Simulation summary

orthorhombic La₄HfZrO₁₀ (Amm2, no. 38) by r2SCAN -> enthalpy of formation -3.76 eV/atom
orthorhombic La₃RuIn (Fmmm, no. 69) by r2SCAN -> volume 28.6 A^3/atom
monoclinic ScTaFeGe₂ (C2/m, no. 12), on the lattice of ScZrFeGe2 by r2SCAN -> K0 108 GPa
monoclinic C₄H₁₁NO₂ (P2₁/c, no. 14), at 4.5 GPa by r2SCAN+D3(BJ) -> lattice parameter a 5.459 Å, unit-cell parameter b 9.659 Å, ρ_calc 1.595 g cm⁻³, average distance from each atom to its closest neighbor 1.115 Å, min. C–1NN distance 1.087 Å, largest C–ligand distance in the first coordination shell 1.522 Å [experimental value: C4H11NO2 (P21/c): a = 6.086 Å (single crystal, 200 K, single-crystal X-ray diffraction, on the paper's own axes)]
trigonal Zr₃S₂Se₂Te₂ (P3̄m1, no. 164), +2% biaxial strain in the (0001) plane by BEEF-vdW (remark: doubtful: the gap is so narrow that the bands may be crossed or inverted) -> calculated bandgap 0.05 eV
trigonal Zr₃SSe₃Te₂ (P3m1, no. 156) by r2SCAN+D3(BJ) -> lattice parameter a 3.822 Å, lattice constant c 19.06 Å, ρ_calc 5.497 g cm⁻³, average distance from each atom to its closest neighbor 2.707 Å
tetragonal CaGeTe₂ (P4/mmm, no. 123) by vdW-DF-cx -> enthalpy of formation -0.91 eV/atom
Sr3MoO6 (P21/c) by PBEsol -> enthalpy of formation -2.74 eV/atom
tetragonal MgZn₈ (I4/mmm, no. 139) by HSE06 -> volume 15.8 A^3/atom
trigonal VWZn (P3m1, no. 156) by LDA -> volume 13.7 A^3/atom
tetragonal YRhC (P4₂/mmc, no. 131) by r2SCAN+rVV10 -> calculated bandgap 0.00 eV
Na2ZnGeTe4 (I-4) by PET-OMat-S (machine-learned potential) -> elastic stiffness constant C44 11.32 GPa, ν_VRH 0.344, longitudinal sound velocity vl (polycrystalline) 2.673 km/s, shear sound speed (polycrystalline) 1.303 km/s, θD from elastic constants 133.2 K